CsCl-type PdMg (Pm-3m) by HSE06 => calculated band-gap energy 0.00 eV
(100) tetragonal U-Co-Al compound U2Co2Al surface (P4/mbm), 10.5 Å slab by LDA => calculated band-gap energy 0.00 eV
V2Mo2S4TeSe3 (Pm) by vdW-DF-cx => calculated band-gap energy 0.00 eV
(10-10) hexagonal Hf-Zr-Ti compound Hf6ZrTi2 surface (P6/mmm), 4.2 Å slab by HSE06 => calculated band-gap energy 0.00 eV
orthorhombic CdMgSSe (Pmc21) by vdW-DF-cx => calculated band-gap energy 1.76 eV
(100) monoclinic Pt-Pd-Al compound Pt8PdAl2 surface (C2/m), 13.3 Å slab by HISS => calculated band-gap energy 0.00 eV
PtNi2, (010) film, about 11 Å thick, with Co for the outermost Ni by HISS => calculated band-gap energy 0.00 eV
(100) orthorhombic Tl3ClBr2 surface (Immm), 11.5 Å slab by mTASK => calculated band-gap energy 4.38 eV
(110) CsCl-type AgLa surface, 8.0 Å slab by r2SCAN => calculated band-gap energy 0.00 eV [experiment: bulk AgLa (Pm-3m): band gap 0 eV (a metal, no gap)]
(001) orthorhombic VPbO3Cl surface (Pnma), 7.1 Å slab by r2SCAN => calculated band-gap energy 2.60 eV [experiment: bulk VPbO3Cl (Pnma): band gap 2.25 eV (powder, diffuse reflectance)]
(10-11) hexagonal barium disilicide surface (P6/mmm), 17.3 Å slab by PBEsol => calculated band-gap energy 0.00 eV [experiment: bulk BaSi2 (phase not stated): band gap 1.3 eV (approximate value)]
tetragonal barium strontium aluminum oxide (Ba2SrAlO) (P4/mmm) by r2SCAN => calculated band-gap energy 0.00 eV
Hf2Ti2VSe10 (C2/m), sheet, 2 layers by r²SCAN+D3(BJ)-ATM => calculated band-gap energy 0.00 eV
tetragonal Nb-W compound NbW4 (I4/m) by HSE06 => calculated band-gap energy 0.00 eV
Al4N2PSb (Cm) by r2SCAN => calculated band-gap energy 0.00 eV
(110) tetragonal Sr-Zr-Pd compound SrZrPd2 surface (P4/mmm), 9.6 Å slab by PBEsol => calculated band-gap energy 0.00 eV